{"formula": "HgIn4SeTe2", "sg": "P2/m", "case": "at 4 GPa", "xc": "HSEsol", "volume [Å³ per atom]": 25}
{"formula": "Ga4SrO7", "sg": "C2/c", "case": "-0.8% uniaxial strain along [001]", "xc": "HSE06 hybrid DFT", "volume [Å³ per atom]": 14, "experiment": "unstrained Ga4SrO7 (C2/c): volume 14.11 Å³/atom (diffraction)"}
{"formula": "Bi2SnCd", "sg": "I-42d", "xc": "MS-B86bl", "volume [Å³ per atom]": 38}
{"formula": "BaMnRhP2", "sg": "I-4m2", "xc": "HSE06 hybrid DFT", "volume [Å³ per atom]": 19}
{"formula": "AuLaSi", "sg": "P6_3mc", "xc": "HSE06 hybrid DFT", "volume [Å³ per atom]": 23}
{"formula": "GaPt2Hf", "sg": "P6_3/mmc", "case": "+0.75% biaxial strain in the (11-20) plane", "xc": "PET-OMAD-S (machine-learned potential)", "volume [Å³ per atom]": 17}
{"formula": "CuBSSe", "sg": "I212121", "xc": "r2SCAN meta-GGA", "volume [Å³ per atom]": 15}
{"formula": "IrBa", "sg": "P6_3/mmc", "xc": "LAK", "volume [Å³ per atom]": 32}
{"formula": "AlIn3P3As", "sg": "Pmm2", "xc": "r2SCAN+D3(BJ)-ATM", "volume [Å³ per atom]": 25}
{"formula": "InS (indium monosulfide)", "sg": "C2/m", "xc": "PBEsol+D3(BJ)", "volume [Å³ per atom]": 25, "experiment": "InS (Pnnm): volume 23.29 Å³/atom (diffraction)"}
{"formula": "AuCuRb2O4", "sg": "Amm2", "xc": "r2SCAN+D3(BJ)", "volume [Å³ per atom]": 20}
{"formula": "ZnBe3Se4", "sg": "P-43m", "case": "at 2.5 GPa", "xc": "vdW-DF3-opt1", "volume [Å³ per atom]": 18}
{"formula": "CsAuCl6", "sg": "R-3", "xc": "PET-MAD-S 1.6 (machine-learned potential)", "volume [Å³ per atom]": 30}
{"formula": "Pt10RhIr", "sg": "I4/mmm", "case": "at 3 GPa", "xc": "SevenNet-0 (machine-learned potential)", "volume [Å³ per atom]": 15}
{"formula": "HgZnBe2S4", "sg": "P-42m", "case": "-1% biaxial strain in the (001) plane", "xc": "PET-OMAD-S (machine-learned potential)", "volume [Å³ per atom]": 18}
{"formula": "ordered GaAs0.8Sb0.2", "sg": "R3m", "case": "at 6 GPa", "xc": "BEEF-vdW", "volume [Å³ per atom]": 23}
{"formula": "Bi2In2AuAg", "sg": "F222", "xc": "PET-MAD-S 1.6 (machine-learned potential)", "volume [Å³ per atom]": 25}
{"formula": "RuWV4", "sg": "P4/mmm", "xc": "rMS-RPBEl", "volume [Å³ per atom]": 14}
{"formula": "Ga2Cu2ScY", "sg": "P-3m1", "case": "at 3 GPa", "xc": "DFT (PBEsol)", "volume [Å³ per atom]": 17}
{"formula": "NbLaBa2O6", "sg": "R-3", "xc": "mBEEF", "volume [Å³ per atom]": 16, "experiment": "NbLaBa2O6 (C2/m): volume 15.61 Å³/atom (300 K, diffraction)"}
{"formula": "GaAlY4Si4", "sg": "C2/m", "xc": "r2SCAN-L", "volume [Å³ per atom]": 20}
{"formula": "Cs2TeO4 (cesium tellurate)", "sg": "I4/mmm", "xc": "MACE-MPA-0 (machine-learned potential)", "volume [Å³ per atom]": 20}
{"formula": "B7P2As3Sb2", "sg": "R3m", "xc": "PBEsol0", "volume [Å³ per atom]": 14}
{"formula": "Rh3Nb2V", "sg": "P4/mmm", "xc": "r2SCAN meta-GGA", "volume [Å³ per atom]": 15}